First-principles data

| Formula | Space group | System | Method | Remark | Result | experiment |
|---|---|---|---|---|---|---|
| MgIn₃ | Pm-3m | - | DFT-HSE06 | - | density of states within about 0.2 eV of the Fermi level 0.331 states/eV per atom | - |
| MnRhP | P-62m | - | rMS-RPBEl | - | density of states within about 0.2 eV of the Fermi level 0.403 states/eV per atom; spin polarisation near the Fermi level -56.42 %; largest spin moment on one atom 3.466 μB | - |
| Hf₃TaBi₂As₂ | P3m1 | - | DFT-PBEsol | - | density of states within about 0.2 eV of the Fermi level 0.365 states/eV per atom; shear modulus (Hill average) 56.71 GPa; Young's modulus (Hill average) 147.0 GPa; elastic constant C11 163.2 GPa; elastic constant C12 91.04 GPa; elastic constant C13 98.80 GPa | - |
| Zr2NiGeSi | C2/m | -2.4% biaxial strain in the (001) plane | DFT-r2SCAN | - | density of states within about 0.2 eV of the Fermi level 0.514 states/eV per atom; energy relative to the unstrained cell 17.89 meV/atom; mean in-plane stress, positive in tension -7.808 GPa | - |
| Nb6InGa | Pm-3 | +2.4% uniaxial strain along [111] | DFT-r2SCAN | doubtful: the cells may differ in a second way, such as a distortion that only some of them made, so their differences needn't come from the stated change | density of states within about 0.2 eV of the Fermi level 1.261 states/eV per atom; energy relative to the unstrained cell 0.518 meV/atom | - |
| ZrAl3-type MnPd₃ | - | +2% biaxial strain in the (100) plane | DFT-r2SCAN | - | density of states within about 0.2 eV of the Fermi level 0.708 states/eV per atom; spin polarisation near the Fermi level -26.57 %; largest spin moment on one atom 4.198 μB; energy relative to the unstrained cell 4.783 meV/atom; mean in-plane stress, positive in tension 2.415 GPa | unstrained MnPd3 (I4/mmm): ordered moment = 4 μB (powder, for Mn, neutron diffraction) |
| MgZrHg | P4/nmm | - | DFT-r2SCAN | - | density of states within about 0.2 eV of the Fermi level 0.558 states/eV per atom | - |
| In2Te | Cmcm | at 4 GPa | DFT-r2SCAN | - | density of states within about 0.2 eV of the Fermi level 0.334 states/eV per atom | - |
| MoInOF2 | P4/mmm | - | vdW-DF-cx | - | density of states within about 0.2 eV of the Fermi level 0.556 states/eV per atom | - |
| V₂ReS₃Se₃ | Cm | on the lattice of Mo2ReS3Se3 | DFT-PBEsol | - | density of states within about 0.2 eV of the Fermi level 0.304 states/eV per atom; spin polarisation near the Fermi level -32.70 %; largest spin moment on one atom 0.590 μB | - |
| IrCo₂PdGa₄ | R-3m | - | HSE12s | - | density of states within about 0.2 eV of the Fermi level 0.296 states/eV per atom; spin polarisation near the Fermi level 6.72 %; largest spin moment on one atom 1.886 μB | - |
| Cu₃AsS₄ | P-43m | +2% biaxial strain in the (111) plane, other dimensions held | DFT-PBEsol | - | density of states within about 0.2 eV of the Fermi level 0.373 states/eV per atom; energy relative to the unstrained cell 7.944 meV/atom; mean in-plane stress, positive in tension 3.526 GPa | - |
| Sc4AsTe4 | C2/m | - | DFT-HSE06 | - | density of states within about 0.2 eV of the Fermi level 0.264 states/eV per atom | - |
| Sc₂Ti₂CdSb | I4mm | - | DFT-PBEsol | - | density of states within about 0.2 eV of the Fermi level 1.579 states/eV per atom; spin polarisation near the Fermi level -4.89 %; largest spin moment on one atom 0.197 μB | - |
| ScLiAlSn | Pmmm | - | HSE12s | - | density of states within about 0.2 eV of the Fermi level 0.230 states/eV per atom; mean Fermi velocity 8.044 10⁵ m/s; shear modulus (Hill average) 55.12 GPa; Young's modulus (Hill average) 129.5 GPa; Poisson's ratio (Hill average) 0.175; longitudinal speed of sound in a polycrystal 5.699 km/s | - |
| Nb₃Cu | Cmmm | - | AM05 | - | density of states within about 0.2 eV of the Fermi level 0.815 states/eV per atom; mean Fermi velocity 4.162 10⁵ m/s | - |
| La₃Cu₂Cd₄ | C2/m | - | DFT-PBEsol | - | density of states within about 0.2 eV of the Fermi level 0.741 states/eV per atom; shear modulus (Hill average) 23.01 GPa; Young's modulus (Hill average) 60.97 GPa; Poisson's ratio (Hill average) 0.325; longitudinal speed of sound in a polycrystal 3.373 km/s; transverse speed of sound in a polycrystal 1.718 km/s | - |
| Ru₃Co₂Al₅ | R-3m | at 6 GPa | OFR2 | - | density of states within about 0.2 eV of the Fermi level 0.607 states/eV per atom | - |
| Cr3Fe | P63/mmc | - | DFT-HSE06 | doubtful: it relaxed to a cell whose proportions differ from the given one's by over 8% | density of states within about 0.2 eV of the Fermi level 1.049 states/eV per atom | - |
| Pt₅Al₃ | Cmmm | - | DFT-PBEsol | - | density of states within about 0.2 eV of the Fermi level 0.303 states/eV per atom; shear modulus (Hill average) 83.55 GPa; Young's modulus (Hill average) 223.1 GPa; Poisson's ratio (Hill average) 0.335; longitudinal speed of sound in a polycrystal 4.709 km/s; transverse speed of sound in a polycrystal 2.344 km/s | - |
| Ti₂NbSiGe₅ | C2 | at 4 GPa | DFT-r2SCAN | - | density of states within about 0.2 eV of the Fermi level 0.304 states/eV per atom | - |
| GaB₂ | P6/mmm | - | DFT-r2SCAN | - | density of states within about 0.2 eV of the Fermi level 0.148 states/eV per atom | - |
| Zr₆NiGe₂ | P-62m | - | DFT-PBEsol | - | density of states within about 0.2 eV of the Fermi level 1.067 states/eV per atom | - |
| UIrGa₅ | P4/mmm | - | DFT-PBEsol | - | density of states within about 0.2 eV of the Fermi level 0.582 states/eV per atom | - |